DFT results

Formula & Symmetry & Method & Remark & Atomic volume [Å^3/atom] & experiment \\
\hline
Y$_4$Ti$_4$Ga$_3$Ge & I4mm & DFT-r2SCAN & doubtful & 21.6 & - \\
PtSiS & Pca2$_1$ & SCAN & - & 16.0 & - \\
LaNbO4 & F-43m & vdW-DF3-opt1 & - & 35.7 & LaNbO4 (C2/c): volume = 13.95 Å³/atom (diffraction) \\
Na$_4$BaSr$_3$As$_4$ & P$\bar{4}$3m & DFT-HSE06 & - & 32.1 & - \\
GaNbO4 & I-4m2 & optB86b-vdW & - & 12.5 & GaNbO4 (C2): volume = 12.59 Å³/atom (diffraction) \\
monoclinic ZrO2 & P21/c & DFT-PBEsol & - & 11.6 & volume = 11.88 Å³/atom (diffraction) \\
tricalcium diarsenide (Ca$_3$As$_2$) & P$\bar{3}$m1 & DFT (LDA) & - & 25.7 & - \\
CuSbTe & Pmn2$_1$ & r2SCAN+SOC & - & 24.2 & - \\